{"compound": "trigonal Al₂Ga₃La", "space_group": "#164", "method": "GGA-PBEsol", "volume per atom [Å^3/atom]": 19.6}
{"compound": "hexagonal La₂CSe", "space_group": "#194", "method": "r²SCAN+D3(BJ)-ATM+SOC", "volume per atom [Å^3/atom]": 24.8}
{"compound": "wurtzite AlN", "space_group": "P63mc", "system": "-2.4% biaxial strain in the (11-20) plane", "method": "vdW-DF2", "volume per atom [Å^3/atom]": 10.7, "measured": "unstrained AlN (P63mc): volume 10.43 Å³/atom (diffraction)"}
{"compound": "tetragonal Mg₂SiGeP₄", "space_group": "#82", "method": "GGA-PBEsol", "volume per atom [Å^3/atom]": 21.3}
{"compound": "orthorhombic MgGeP₂", "space_group": "#33", "method": "r²SCAN", "volume per atom [Å^3/atom]": 22.1}
{"compound": "orthorhombic Al₃GaN₃P", "space_group": "#38", "method": "HSE", "volume per atom [Å^3/atom]": 12.7}
{"compound": "tetragonal PdRb₂F₅", "space_group": "#123", "system": "under 2.5 GPa", "method": "HSE", "volume per atom [Å^3/atom]": 18.2}
{"compound": "InGa4PAs4", "space_group": "R3m", "system": "+0.75% biaxial strain in the (0001) plane", "method": "PET-OMAD-S+D3(BJ) (machine-learned potential)", "volume per atom [Å^3/atom]": 22.8}
{"compound": "beta-MoSi2", "space_group": "P6222", "system": "+1.2% biaxial strain in the (10-10) plane", "method": "HSE", "volume per atom [Å^3/atom]": 13.4, "measured": "unstrained MoSi2 (I4/mmm): volume 13.42 Å³/atom (diffraction)"}
{"compound": "tetragonal SnBe₂GeP₄", "space_group": "#82", "method": "PET-OMat-S+D3(BJ) (machine-learned potential)", "volume per atom [Å^3/atom]": 18.2}
{"compound": "monoclinic InSe", "method": "optB86b-vdW", "volume per atom [Å^3/atom]": 26.4}
{"compound": "tetragonal IrV", "space_group": "#141", "method": "PET-OMAD-S (machine-learned potential)", "volume per atom [Å^3/atom]": 13.5, "measured": "IrV (P4/mmm): volume 13.79 Å³/atom (diffraction)"}